Calculated properties

Compound & Space group & System & Method & Remark & Result & measured \\
\hline
cubic boron nitride & - & - & revPBE & - & lattice constant a 3.639 Å & a = 3.616 Å (cubic, 300 K) \\
rhombohedral manganese phosphorus triselenide & R$\bar{3}$, no. 148 & - & r2SCAN meta-GGA & in its own antiferromagnetic order & magnetic moment 0.00 μB per atom & - \\
fluorite europium(II) fluoride & - & - & revPBE+D3 & - & isotropic shear modulus 28.1 GPa; isotropic Young's modulus 73.2 GPa; isotropic Poisson's ratio 0.305; elastic constant C11 107 GPa; elastic constant C12 40.3 GPa; elastic constant C13 40.3 GPa & shear modulus 30.81 GPa (fluorite, 300 K, Hill average, ultrasonic pulse), Poisson's ratio 0.294 (fluorite, 300 K, Hill average, ultrasonic pulse), C11 121.6 GPa (fluorite, single crystal, 77 K, ultrasonic), C12 50.1 GPa (fluorite, single crystal, 77 K, ultrasonic) \\
β-cadmium diphosphide & - & - & GGA-PBEsol & - & lattice constant a 5.273 Å; lattice constant c 19.685 Å & a = 5.29, c = 19.74 Å (tetragonal, ZnP2 type) \\
rock-salt SmTe & Fm-3m & 4f electrons in the valence & revPBE & - & magnetic moment 3.00 μB per atom & - \\
Ta2NiS5 & Cmcm & - & B3LYP & it relaxed far from the starting structure & calculated band gap 1.25 eV & optical gap 0.27 eV (for direct transitions, at an unstated temperature, by infrared spectroscopy, on a single crystal) \\
rhombohedral Na$_2$Mg(CO$_3$)$_2$ & R$\bar{3}$, no. 148 & - & LDA, Reuss's bound, as under hydrostatic pressure & - & bulk modulus 82 GPa & bulk modulus 68.6 GPa (single crystal, synchrotron single-crystal XRD in a diamond-anvil cell) \\
orthorhombic magnesium chromite & Cmcm, no. 63 & - & PBE0 & - & lattice constant a 2.845 Å; lattice constant b 9.474 Å; lattice constant c 9.653 Å & a = 2.851, b = 9.489, c = 9.679 Å (powder, X-ray diffraction, on the paper's own axes) \\